Calculations on La₃Cu₂Sn₄ (C2/m, No. 12) (under biaxial strain of +2% in the (100) plane) with PBEsol yield a volume per atom of 26 Å³ per atom. With r²SCAN+rVV10, we obtain for MgGa6Al (P4/mmm) (at 5 GPa) a volume per atom of 16 Å³ per atom. With r2SCAN, we obtain for Ti₂Co₂Ag (P4/mbm, No. 127) a volume per atom of 14 Å³ per atom. With r2SCAN, we obtain for 9R-BaGeO₃ (R3̄m, No. 166) a volume per atom of 13 Å³ per atom. With rSCAN, we obtain for GeSi₅ (C222, No. 21) (under biaxial strain of +1.5% in the (001) plane) a volume per atom of 21 Å³ per atom. With r²SCAN+rVV10, we obtain for alpha-GeSe (Pnma) a volume per atom of 24 Å³ per atom. Measurements on GeSe (Pnma) find a volume of 22.91 Å³/atom (diffraction). Calculations on CdY₂Cu₂ (P4/mbm, No. 127) with PBEsol yield a volume per atom of 20 Å³ per atom. With r²SCAN+rVV10, we obtain for Ti₂MoS₂Se₄ (P3m1, No. 156) a volume per atom of 21 Å³ per atom. With PET-OMAD-S+D3(BJ) (machine-learned potential), we obtain for SrIn₂O₄ (Ama2, No. 40) (under biaxial strain of +0.75% in the (001) plane) a volume per atom of 17 Å³ per atom. Measurements on unstrained SrIn2O4 (Pnma) find a volume of 13.10 Å³/atom (diffraction). With r²SCAN+D3(BJ), we obtain for C16H24Cl2N2O4 (P-1) (-1% biaxial strain in the (001) plane) a volume per atom of 8 Å³ per atom. When unstrained C16H24Cl2N2O4 (P-1) is measured, the volume is 8.71 Å³/atom (100 K, diffraction). With LDA, we obtain for α-ThSi2-type LaSi₂ a volume per atom of 21 Å³ per atom. With MEAM (force field), we obtain for Pt₇Ni₄ (P1̄, No. 2) (under biaxial strain of -2% in the (010) plane) a volume per atom of 13 Å³ per atom. Calculations on NbPt₃ (I4/mmm, No. 139) with CHGNet 0.3.0 (machine-learned potential) yield a volume per atom of 16 Å³ per atom. Experimentally, NbPt3 (P21/m) has a volume of 15.35 Å³/atom (diffraction). With r²SCAN+D3(BJ), we obtain for ZrAs2O6F2 (P-3m1) (-1.2% uniaxial strain along [0001]) (remark: doubtful: it relaxed to a cell whose proportions differ from the given one's by over 8%) a volume per atom of 14 Å³ per atom. Calculations on In₃Al₃Se₂Te₄ (Cm, No. 8) (under biaxial strain of +1% in the (001) plane) with r²SCAN+D3(BJ) yield a volume per atom of 33 Å³ per atom. With HSE06, we obtain for Cu7Cd (Fm-3m) a volume per atom of 13 Å³ per atom. With PET-OMat-S (machine-learned potential), we obtain for AgTaO3 (Pm-3m) a volume per atom of 13 Å³ per atom. When AgTaO3 (R3c) is measured, the volume is 12.10 Å³/atom (diffraction). Calculations on ZrRhPdAg (Pmmm, No. 47) with OFR2 yield a volume per atom of 16 Å³ per atom. Calculations on Zn₄NiAgGa₂ (P4/mmm, No. 123) with r2SCAN yield a volume per atom of 15 Å³ per atom. With rev-vdW-DF2, we obtain for Te₃As₄ (R3̄m, No. 166) (under biaxial strain of -1.2% in the (0001) plane) a volume per atom of 26 Å³ per atom. With MACE-MPA-0+D3(BJ) (machine-learned potential), we obtain for ZrS2 (P63mc) (-1% biaxial strain in the (0001) plane) a volume per atom of 22 Å³ per atom. Calculations on PbCd2SeTe2 (P3m1) (at 1 GPa) with HSE06 yield a volume per atom of 36 Å³ per atom. Calculations on Sr2Ca2Mg2P2BiSb (Cm) with PBEsol yield a volume per atom of 28 Å³ per atom. With SCAN+rVV10, we obtain for Au₂B₂S₂TeSe (C2, No. 5) a volume per atom of 18 Å³ per atom.